Formula	Symmetry	System	experiment	Functional	Remark	Result
HfVSi4	Amm2	(010) surface, 7.1 Å film	-	vdW-DF-C09	-	density of states within about 0.2 eV of the Fermi level 0.427 states/eV per atom
WSTe	R3m, rhombohedral	2D slab, thickness 1 layer	-	PET-OMat-S+D3(BJ) (machine-learned potential)	-	formation energy -0.3 eV per atom
MgCdSn₂O₆	R3, rhombohedral	-	-	PBEsol	-	bulk modulus 145 GPa
B2 AlIr	Pm3̄m, cubic	neutral Ir vacancy defect (VIr), 32-atom cell, Ir-rich growth conditions	-	MACE-MPA-0 (machine-learned potential)	-	formation energy 1.6 eV
MoFe2B4	Immm	(001) surface, 12.6 Å film	-	PBE	-	density of states within about 0.2 eV of the Fermi level 0.499 states/eV per atom; spin polarisation near the Fermi level -47.88 %; largest spin moment on one atom 1.735 μB
BiSbSTe₂	R3m, rhombohedral	-	-	PBE0@PBE	-	calculated band gap 1.3 eV
CoAu	P4/mmm	(110) surface, 3.9 Å film	-	r2SCAN	-	net magnetic moment 1.1 μB per atom
GaInAsBi	R3m, rhombohedral	(112̄0) face, 6.7-Å-thick slab	-	PET-MAD-S 1.6 (machine-learned potential)	-	surface energy 0.5 J/m²
VNbO₄	I4̄m2, tetragonal	-	-	HSEsol	-	largest spin moment on one atom 1.848 μB
SnSTe	P3m1, trigonal	Ga atom occupying a Sn lattice site (GaSn) (site 2 of 4), with 25% gallium	-	PBE+D3(BJ)	-	density of states within about 0.4 eV of the Fermi level 0.411 states/eV per atom
L10 NiFe	-	-	NiFe (alloy, Fm-3m): ordered moment = 2.6 μB (for Fe, neutron diffuse scattering)	LDA	-	density of states within about 0.2 eV of the Fermi level 0.721 states/eV per atom; mean Fermi velocity 3.923 10⁵ m/s; spin polarisation near the Fermi level -19.26 %; largest spin moment on one atom 2.398 μB
Ga₃As₂Sb	I4̄m2, tetragonal	-	-	PBE+D3(BJ)	doubtful: the gap is so narrow that the bands may be crossed or inverted	calculated band gap 0.0 eV
strontium zirconate	Pnma, orthorhombic	(100) face, 8.7-Å-thick slab	-	WC	-	electron affinity 2.3 eV
D022 CrNi₃	-	(100) face, 3.5-Å-thick slab	-	PBEsol	not the ground state	density of states within about 0.2 eV of the Fermi level 1.436 states/eV per atom; spin polarisation near the Fermi level 48.57 %; largest spin moment on one atom 2.394 μB
Na2TaNbO6	R-3	neutral Na-on-Nb antisite, 40-atom cell	-	PBE	-	mean outward shift of the defect site's first shell of neighbours 0.160 Å; largest shift of a host atom 0.376 Å
SnGe	Pmma	(001) surface, 18.8 Å film, hydrogen-capped	-	PBE+D3(BJ)	doubtful	density of states within about 0.2 eV of the Fermi level 0.054 states/eV per atom